Calculations on SSeSn [No. 164] (+1% (0001) biaxial strain) with LDA yield an effective mass of electrons of 0.30 m₀.
With GGA-PBE, we obtain for L10 AuCu (+1% (001) biaxial strain) a density of 14.35 g/cm³, an avg. NN distance r$_{NN}$ of 2.716 Å and a shortest Cu–neighbor distance in the first coordination shell of 2.716 Å. Measurements on unstrained AuCu (tetra-auricupride, P4/mmm) find a density of 15.03 g/cm³.
Calculations on tetragonal Cl$_{5}$CsPb$_{2}$ (pressure: 1 GPa) with GGA-PBEsol yield an a-axis lattice constant of 7.948 Å, a c lattice constant of 14.18 Å, a density of 5.374 g/cm³, an avg. NN distance r$_{NN}$ of 2.886 Å, a shortest Pb–neighbor distance in the first coordination shell of 2.773 Å and a longest Pb–X distance (X = first-shell neighbor) of 3.097 Å. Experimentally, Cl5CsPb2 (I4/mcm) at ambient pressure has a = 8.13, c = 14.767 Å (powder XRD).
Calculations on O$_{3}$PbRu [No. 221] with LDA yield a magnetic moment per atom of 0.19 Bohr magnetons per atom.
With GGA-PBE, we obtain for CuGaSe2 [Cm] a volume of 23.7 A^3/atom. When CuGaSe2 (I-42d) is measured, the volume is 21.76 Å³/atom (293 K, diffraction).
With SevenNet-0 (machine-learned potential), we obtain for NiTe$_{2}$Zn [No. 164] a volume of 20.8 A^3/atom.
Calculations on Hg$_{2}$SeTe$_{3}$Zn$_{2}$ [No. 25] with Stillinger-Weber (force field) yield a lowest zone-centre optic mode frequency (negative when imaginary) of 42.94 cm⁻¹.
Calculations on CCr$_{2}$Fe$_{2}$ [No. 123] (-2% axial strain in the [001] direction) with GGA-PBE (remark: doubtful) yield a volume of 10.2 A^3/atom.
Calculations on SnO2 [Imma] with GGA-PBEsol yield a formation energy per atom of -1.47 eV/atom. In the lab, SnO2 (tetragonal, P42/mnm) shows a formation enthalpy of -577.6 kJ/mol (298.15 K).
With GGA-PBE, we obtain for hetaerolite (zinc manganite) a largest local spin magnetic moment μ$_{spin}$ of 3.542 μB.
With BLYP, we obtain for InGaN2 [P3m1] (P3m1 order with 12% unlike pairs) (remark: doubtful: it includes the strain energy of another functional's geometry) a relative energy taking the P3m1 atomic ordering with 25% unlike-species pairs as zero of -0.502 meV/atom.
Calculations on RuSe2 [P-3m1] with PBE+D3(BJ) yield an electronic density of states near the Fermi level (within about 0.2 eV) of 1.232 states/eV per atom, a Fermi-surface average of v$_{F}$ of 2.939 10⁵ m/s, a shear modulus (VRH average) of 18.87 GPa, an E$_{VRH}$ of 51.96 GPa and an E − E$_{pyrite}$ of 321.0 meV/atom.